Simulation summary

PBE gives the (001) surface plane of orthorhombic CoTe<sub>2</sub> (5.9 Å thick layer) an average nearest-neighbor distance ⟨d<sub>NN</sub>⟩ of 2.456 angstrom, a vertical distance between the film's topmost and bottommost nuclei of 3.892 angstrom and a minimum interatomic distance of 2.400 angstrom. Experiment gives ZrAl3 (I4/mmm) a formation enthalpy of -206 kJ/mol (at 298 K, by solution calorimetry). r2SCAN gives D023 ZrAl<sub>3</sub> a ΔE<sub>f</sub> of -0.5 eV/atom.